In the lab, GaAl2N3 (alloy, P63mc) shows a band gap of 4.87 eV (film, optical transmittance and reflectance). HSE06@PBE gives GaAl2N3 (Cmc21) (-2.4% biaxial strain in the (001) plane, other dimensions held) a computed smallest direct gap of 5.047 eV.
PBE predicts that hexagonal CdIn₂SnO₆ (P6̄m2) has a density of 6.407 g/cm³, a mean distance to the nearest neighbour of 2.101 Å, a lattice constant a of 3.603 Å, a lattice constant c of 12.84 Å and a mean distance from the Cd site to its 5 nearest neighbours of 2.238 Å.
PBE gives Sm6Co2Al (Immm) a volume of 26.0 Å³/atom.
As measured, HfTiO4 (orthorhombic, Pbcn) has an optical gap of 3.42 eV (film, as deposited, indirect allowed transition, XPS Hf:Ti 0.48:0.52, optical absorption). r2SCAN predicts that orthorhombic HfTiO₄ (Pmmm) (+2% biaxial strain in the (001) plane, other dimensions held) has a computed band gap of 2.17 eV.
PBE predicts that tetragonal Sr₂TiRuO₆ (I4/m) (-3% biaxial strain in the (110) plane, other dimensions held) has a mean distance to the nearest neighbour of 2.062 Å, a shortest distance from O to its first shell of neighbours of 1.898 Å and a longest distance from O to its first shell of neighbours of 1.978 Å.
SevenNet-0 (machine-learned potential) predicts that monoclinic W₂MoGeSi₅ (Cm) has a volume of 14.0 Å³/atom.
Stillinger-Weber (force field) predicts that Cd5S3Se2 (Cm) (+1.5% biaxial strain in the (001) plane) has an energy relative to the unstrained cell of 4.001 meV/atom and a mean in-plane stress, positive in tension of 1.648 GPa.
PBE gives Zr2NiAuIn (Cmmm) (+3.6% shear strain between [001] and [010]) a density of states within about 0.2 eV of the Fermi level of 0.590 states/eV per atom.
PBEsol gives cubic antiperovskite Na₃OCl (+2% biaxial strain in the (111) plane, other dimensions held) a computed smallest direct gap of 1.942 eV.
RPBE gives hexagonal In₂ZrN₂S₂ (P6̄m2) (remark: doubtful: it includes the strain energy of another functional's geometry) a formation energy of -0.27 eV/atom.
GFN1-xTB (tight binding) gives In5GaN6 (P3m1) (-2% uniaxial strain along [11-20]) an energy relative to the unstrained cell of 1.816 meV/atom and a uniaxial stress, positive in tension of -1.754 GPa.
PBEsol predicts that monoclinic SnGeSi₄ (Cm) (+2.4% uniaxial strain along [100]) has a density of states within about 0.4 eV of the Fermi level of 0.054 states/eV per atom.
As measured, unstrained Se (trigonal, P3121) has a highest zone-centre phonon of 29.5 meV, or 238 cm⁻¹ (A1 mode, Raman). PBE+D3(BJ) gives trigonal Se (P3₁21) (+1% biaxial strain in the (0001) plane) (remark: without LO-TO splitting) a highest zone-center phonon frequency of 205 cm-1.
In experiments on unstrained SnO2 (rutile, P42/mnm), the band gap is 3.5 eV. HSE06@PBE gives rutile SnO2 (P42/mnm) (+2.4% biaxial strain in the (110) plane, other dimensions held) a computed band gap of 1.77 eV.
r2SCAN+rVV10 predicts that hexagonal WMo₃S₈ (P6̄m2) has a computed band gap of 1.01 eV.
PBE predicts that rhombohedral ZnPbCl₆ (R3̄) has a formation energy of -0.75 eV/atom.
WC predicts that AuAlO2 (R-3m) (remark: doubtful) has a density of states within about 0.2 eV of the Fermi level of 0.045 states/eV per atom.
AM05 gives trigonal Cd₂AsCl (P3m1) an elastic constant C44 of 5.93 GPa.
LDA predicts that trigonal SbB₅N₆ (P3m1) (remark: doubtful: it includes the strain energy of another functional's geometry) has a formation energy of -0.85 eV/atom.
r2SCAN predicts that trigonal Cd₆Te₅Se (P31m) (+2.4% biaxial strain in the (0001) plane) has a mean electron effective mass of 0.09 m_e.
GFN1-xTB (tight binding) gives monoclinic Ti₂V₂CN (C2/m) (+0.5% biaxial strain in the (001) plane) a volume of 11.1 Å³/atom.
PBEsol predicts that tetragonal Tl₂Te₅ (I4/m) has a formation energy of -0.01 eV/atom.
MS2 predicts that Bi2O3 (P-4b2) (remark: doubtful: it includes the strain energy of another functional's geometry) has an energy relative to the P21/c structure of 264.2 meV/atom.
SevenNet-l3i5 (machine-learned potential) gives hexagonal AuCdSn₂ (P6̄m2) (+2.4% uniaxial strain along [11-20], other dimensions held) an energy relative to the unstrained cell of 2.618 meV/atom and a uniaxial stress, positive in tension of 1.286 GPa.